Computed values

When rhombohedral potassium zinc antimonide (K4ZnSb2) in #166 is calculated with hybrid DFT (HSE06), the calculated lowest direct bandgap is 1.492 eV, the Voigt–Reuss–Hill shear modulus is 5.74 GPa, the Young's modulus (Voigt–Reuss–Hill average) is 15.03 GPa, the elastic stiffness c11 is 24.33 GPa, the elastic stiffness c12 is 7.21 GPa and the elastic stiffness c13 is 5.48 GPa. When trigonal silver dicyanamide (uniaxial ε_[1-100] = +3%, ε⊥ = 0) is calculated with DFT (r2SCAN) (remark: without LO-TO splitting), the top zone-centre optical mode is 2388 1/cm. We ran r²SCAN+rVV10 on MgZn6In in P-6m2 (on the lattice of MgCu6In) and found that its electronic density of states near the Fermi level (within about 0.2 eV) is 0.262 states/eV per atom. We ran r²SCAN+SOC on orthorhombic gold tin antimonide (Au3SnSb2) in #69 and found that its atomic volume is 23.0 Å^3/atom. We ran SevenNet-l3i5 (machine-learned potential) on rhombohedral Nb2V3Fe intermetallic in #166 (remark: without LO-TO splitting) and found that its top zone-centre optical mode is 358 1/cm. When tetragonal WPtAg intermetallic in #129 ((001) biaxial strain, ε = +2.4%) is calculated with HSEsol, the electronic density of states near the Fermi level (within about 0.2 eV) is 0.337 states/eV per atom, the E_strain is 19.57 meV per atom and the mean biaxial stress (tension positive) is 8.501 GPa. We ran DFT-PBEsol on 3R-silver indium oxide (-1% uniaxial deformation along [11-20]) and found that its atomic volume is 14.5 Å^3/atom. When unstrained AgInO2 (R-3m) is measured, the volume is 14.63 Å³/atom (diffraction). When tetragonal cadmium silver titanium sulfide (CdAg2TiS4) in #82 is calculated with hybrid DFT (HSE06), the calculated band gap is 2.07 eV. When cubic ordered Mg0.75Hg0.25Te in #215 is calculated with PET-OMAD-S (machine-learned potential) (remark: without LO-TO splitting), the top zone-centre optical mode is 258 1/cm. When monoclinic Sr2As2O2Te2Se in #12 is calculated with r²SCAN+D3(BJ) (remark: doubtful), the electron effective mass is 0.35 m₀. When V5TaIr2 in P-4m2 is calculated with hybrid DFT (HSE06), the electronic density of states near the Fermi level (within about 0.2 eV) is 0.343 states/eV per atom. When cubic AgNa3Cl3Br in #221 is calculated with vdW-DF-cx, the calculated band gap is 1.84 eV. We ran DFT (r2SCAN) on trigonal Sn3Ge4C in #156 (pressure: 1.5 GPa) and found that its electronic density of states near the Fermi level (within about 0.2 eV) is 0.125 states/eV per atom. We ran r²SCAN+D3(BJ)-ATM on monoclinic Ba3SiSe2S2O in #8 and found that its atomic volume is 29.0 Å^3/atom. When tetragonal TiWCu intermetallic in #107 is calculated with hybrid DFT (HSE06) (remark: doubtful: the cell is unstable against strain in DFT), the elastic stiffness c11 is 107.4 GPa, the elastic stiffness c12 is 335.1 GPa, the elastic stiffness c13 is 166.8 GPa, the elastic stiffness c33 is 202.2 GPa and the elastic stiffness c44 is 69.64 GPa. When Pt2Cu in I4/mmm is calculated with DFT (r2SCAN), the density is 17.84 g/cm3, the average nearest-neighbor distance is 2.643 Å, the lattice parameter a is 2.739 Å, the unit cell dimension c is 11.26 Å and the avg. NN distance at the Pt site (12 neighbors) is 2.730 Å. We ran hybrid DFT (HSE06) on Zr2HfN in P63/mmc and found that its electronic density of states near the Fermi level (within about 0.2 eV) is 0.638 states/eV per atom. When 3R graphite (carbon) (pressure: 1.5 GPa) is calculated with DFT (LDA) (remark: doubtful: the k-mesh, or the interpolation on it, may be too coarse; without LO-TO splitting), the top zone-centre optical mode is 1628 1/cm. Experimentally, C (diamond, Fd-3m) at ambient pressure has a highest zone-centre phonon of 1332 cm⁻¹ (single crystal, T2g, Raman). When monoclinic La2NdYPd4 intermetallic in #8 is calculated with DFT-PBEsol, the E_f is -0.78 eV per atom. When scheelite-type ScVO4 in I41/a is calculated with hybrid DFT (HSE06), the atomic volume is 10.4 Å^3/atom. When ScVO4 (I41/amd) is measured, the volume is 11.79 Å³/atom (296 K, diffraction). We ran DFT (r2SCAN) on AgAlTe2 in P42/m and found that its calculated lowest direct bandgap is 2.558 eV. In experiments on AgAlTe2 (chalcopyrite, I-42d), the band gap is 2.27 eV (direct). We ran hybrid DFT (HSE06) on tetragonal ordered Nb0.125Ta0.875 in #123 and found that its softest optical mode frequency at q = 0 (negative if unstable) is 88.65 1/cm. When trigonal ordered Ga0.25Al0.75As in #164 is calculated with DFT-PBEsol, the atomic volume is 18.3 Å^3/atom. We ran hybrid DFT (HSE06) on h-boron nitride (+1.5% [1-100]/[0001] shear strain) and found that its calculated lowest direct bandgap is 5.973 eV. In experiments on BN (hexagonal (layered), P63/mmc), the smallest direct gap is 6.42 eV (film, 300 K, photocurrent excitation spectroscopy). When rhombohedral sodium gallium indium bromide (NaGaIn2Br6) in #148 is calculated with PET-MAD-S 1.6 (machine-learned potential) (remark: without LO-TO splitting), the top zone-centre optical mode is 180 1/cm. We ran r²SCAN+rVV10 on rhombohedral barium rhodium silicide (BaRh2Si) in #166 and found that its electronic density of states near the Fermi level (within about 0.2 eV) is 0.407 states/eV per atom and its average Fermi velocity is 4.662 10⁵ m/s. We ran GW (G₀W₀@HSE06) on Bi3AsTe6 in R3m and found that its calculated band gap is 0.60 eV. When orthorhombic lithium metathiogermanate in #44 is calculated with DFT (r2SCAN), the E_f is -1.03 eV per atom. We ran hybrid DFT (HSE06) on t-zirconia and found that its calculated lowest direct bandgap is 5.803 eV. Measurements on ZrO2 (tetragonal, P42/nmc) find a smallest direct gap of 5.87 eV (film, nanostructure, 5 nm layers in Al2O3 nanolaminate, Al2O3 absorption subtracted, optical transmission and reflection). When B2 PdAl in Pm-3m is calculated with vdW-DF3-opt2, the electronic density of states near the Fermi level (within about 0.2 eV) is 0.316 states/eV per atom and the average Fermi velocity is 10.01 10⁵ m/s. When tetragonal yttrium zinc antimonide (Y2ZnSb4) in #115 is calculated with DFT (r2SCAN), the atomic volume is 26.4 Å^3/atom. We ran DFT (LDA) on cubic InGeSb in #198 (remark: doubtful: it includes the strain energy of another functional's geometry) and found that its E_f is 0.21 eV per atom.